{"compound": "TaWMo₂Se₈", "space_group": "No. 156", "system": "+1% equibiaxial strain in (0001)", "method": "PBE+D3(BJ)", "volume [Å³ per atom]": 20}
{"compound": "Ti₄CN₃", "space_group": "No. 65", "system": "-1% equibiaxial strain in (001)", "method": "DFT (LDA)", "volume [Å³ per atom]": 9}
{"compound": "K2TeBrF6", "space_group": "Fm-3m", "method": "DFT (r2SCAN)", "volume [Å³ per atom]": 24}
{"compound": "Pt₃Cd₄", "space_group": "No. 12", "method": "PET-OMat-S (machine-learned potential)", "volume [Å³ per atom]": 21}
{"compound": "Cd₄HfSnO₈", "space_group": "No. 10", "method": "DFT-PBE", "volume [Å³ per atom]": 13}
{"compound": "In4AlP2Sb3", "space_group": "R3m", "method": "PET-OMAD-S+D3(BJ) (machine-learned potential)", "volume [Å³ per atom]": 29}
{"compound": "PdCo₅", "space_group": "No. 187", "system": "-2.4% equibiaxial strain in (112̄0)", "method": "PET-OMat-S (machine-learned potential)", "volume [Å³ per atom]": 11}
{"compound": "Mo₂VReS₈", "space_group": "No. 25", "system": "-1.2% equibiaxial strain in (010)", "method": "r2SCAN+D3(BJ)", "volume [Å³ per atom]": 17}
{"compound": "WZ GaAs", "method": "PBE+D3(BJ)", "volume [Å³ per atom]": 23, "lab value": "GaAs (F-43m): volume 22.59 Å³/atom (diffraction)"}
{"compound": "GaS", "space_group": "P63mc", "method": "PBE+D3", "volume [Å³ per atom]": 22, "lab value": "GaS (P63/mmc): volume 21.57 Å³/atom (diffraction)"}
{"compound": "ordered Mg₀.₅Zn₀.₅O", "space_group": "No. 156", "system": "uniaxial [0001] strain of +1.6%", "method": "rigid-ion Morse (force field)", "volume [Å³ per atom]": 12}
{"compound": "hexagonal MnAs", "method": "AM05", "volume [Å³ per atom]": 15, "lab value": "MnAs (Pnma): volume 16.73 Å³/atom (diffraction)"}